{"formula": "GeTeO4", "sg": "Cmmm, #65", "case": "in the SnTeO4 lattice", "xc": "PBEsol", "remark": "without LO-TO splitting", "top zone-centre optical mode [1/cm]": 565}
{"formula": "CaReSbBi", "sg": "I4/mmm, #139", "xc": "MACE-MPA-0 (machine-learned potential)", "remark": "without LO-TO splitting", "top zone-centre optical mode [1/cm]": 151}
{"formula": "Ge2ZrTiO6", "sg": "I4mm", "xc": "MACE-MPA-0 (machine-learned potential)", "remark": "without LO-TO splitting", "top zone-centre optical mode [1/cm]": 845}
{"formula": "Ag3ScF2Cl4", "sg": "I4/mmm", "xc": "PET-MAD-S 1.6 (machine-learned potential)", "remark": "without LO-TO splitting", "top zone-centre optical mode [1/cm]": 582}
{"formula": "NbW3Si4", "sg": "Pmm2, #25", "xc": "PET-OMAD-S (machine-learned potential)", "remark": "without LO-TO splitting", "top zone-centre optical mode [1/cm]": 440}
{"formula": "ordered Sn0.5Ge0.5O2", "sg": "Cmmm, #65", "case": "uniaxial strain ∥ [001]: -1.5%", "xc": "PBE", "remark": "without LO-TO splitting", "top zone-centre optical mode [1/cm]": 736}
{"formula": "LaAlH6", "sg": "R-3m, #166", "case": "under biaxial strain of +1% in the (0001) plane, other dimensions fixed", "xc": "PBEsol", "remark": "without LO-TO splitting", "top zone-centre optical mode [1/cm]": 1600}
{"formula": "Li2AgAl3O6", "sg": "C2/m", "xc": "SevenNet-l3i5 (machine-learned potential)", "remark": "without LO-TO splitting", "top zone-centre optical mode [1/cm]": 679}
{"formula": "CsRbLi4Br6", "sg": "C2/m, #12", "xc": "PBEsol", "remark": "without LO-TO splitting", "top zone-centre optical mode [1/cm]": 334}
{"formula": "TaAl3", "sg": "Pm-3m", "case": "on the lattice of TaIr3", "xc": "PBE", "remark": "without LO-TO splitting", "top zone-centre optical mode [1/cm]": 362}
{"formula": "H2CdO2", "case": "sheet, -2% biaxial strain in its plane", "xc": "PBEsol", "remark": "without LO-TO splitting", "top zone-centre optical mode [1/cm]": 3780}
{"formula": "HfO2", "sg": "P42/nmc", "case": "+1.6% uniaxial strain along [100], other dimensions held", "experiment": "unstrained HfO2 (P21/c): highest zone-centre phonon = 773 cm⁻¹ (Raman scattering)", "xc": "r2SCAN", "remark": "without LO-TO splitting", "top zone-centre optical mode [1/cm]": 661}
{"formula": "Zn2NCl", "sg": "P3m1", "xc": "PBE+rVV10L", "remark": "without LO-TO splitting", "top zone-centre optical mode [1/cm]": 579}
{"formula": "WZ InP", "experiment": "InP (zinc blende (B3), F-43m): highest zone-centre phonon = 306.9 cm⁻¹ (confocal micro-Raman)", "xc": "PBEsol", "remark": "without LO-TO splitting", "top zone-centre optical mode [1/cm]": 329}
{"formula": "NaCl-type CsH", "xc": "PBEsol", "remark": "without LO-TO splitting", "top zone-centre optical mode [1/cm]": 402}
{"formula": "ordered Sn1.5Ge0.5C", "sg": "P3m1, #156", "xc": "PET-OMat-S (machine-learned potential)", "remark": "without LO-TO splitting", "top zone-centre optical mode [1/cm]": 531}